PBEsol run on Gd4Au2O9 (Pbcn), compare: elements finished: GGA-PBEsol atomic volume = 13.50 A^3/atom, PBEsol formation energy = -2.476 eV atom⁻¹, maximum local magnetic moment (PBEsol) = 6.78 μ_B; vs measured: volume 14.50 Å³/atom (diffraction)
PBEsol run on N5Ti6 (C2/m), compare: elements finished: GGA-PBEsol atomic volume = 10.12 A^3/atom, PBEsol formation energy = -1.853 eV atom⁻¹
PBEsol run on Co3Fe2Ge (P-3m1), compare: mixture finished: GGA-PBEsol atomic volume = 11.16 A^3/atom, PBEsol formation energy = -0.124 eV atom⁻¹, maximum local magnetic moment (PBEsol) = 2.76 μ_B
PBEsol run on Co2Al2Si (P-3m1), compare: elements finished: GGA-PBEsol atomic volume = 12.64 A^3/atom, PBEsol formation energy = -0.585 eV atom⁻¹
PBEsol run on CoHf2N2 (I4/mmm), compare: mixture finished: GGA-PBEsol atomic volume = 11.40 A^3/atom, PBEsol formation energy = -1.533 eV atom⁻¹, maximum local magnetic moment (PBEsol) = 0.00 μ_B
PBEsol run on Ni6TiZn (P4/mmm), compare: mixture finished: GGA-PBEsol atomic volume = 11.07 A^3/atom, PBEsol formation energy = -0.326 eV atom⁻¹, maximum local magnetic moment (PBEsol) = 0.21 μ_B
PBEsol run on AsCdInS (R3m), compare: mixture finished: GGA-PBEsol atomic volume = 26.52 A^3/atom, PBEsol formation energy = -0.397 eV atom⁻¹
PBEsol run on AlNi4 (I4/m), compare: mixture finished: GGA-PBEsol atomic volume = 10.81 A^3/atom, PBEsol formation energy = -0.325 eV atom⁻¹, maximum local magnetic moment (PBEsol) = 0.00 μ_B
PBEsol run on AlHf2N MAX phase, compare: mixture finished: GGA-PBEsol atomic volume = 15.41 A^3/atom, PBEsol formation energy = -1.164 eV atom⁻¹
PBEsol run on Al2LaZn2 (I4/mmm), compare: elements finished: GGA-PBEsol atomic volume = 19.28 A^3/atom, PBEsol formation energy = -0.454 eV atom⁻¹; vs measured: volume 20.29 Å³/atom (diffraction)
PBEsol run on As7K2Ni12 (P-6), compare: mixture finished: GGA-PBEsol atomic volume = 13.76 A^3/atom, PBEsol formation energy = -0.293 eV atom⁻¹; vs measured: volume 13.72 Å³/atom (diffraction)
PBEsol run on CdHg2 (I4/mmm), compare: elements finished: GGA-PBEsol atomic volume = 22.36 A^3/atom, PBEsol formation energy = -0.015 eV atom⁻¹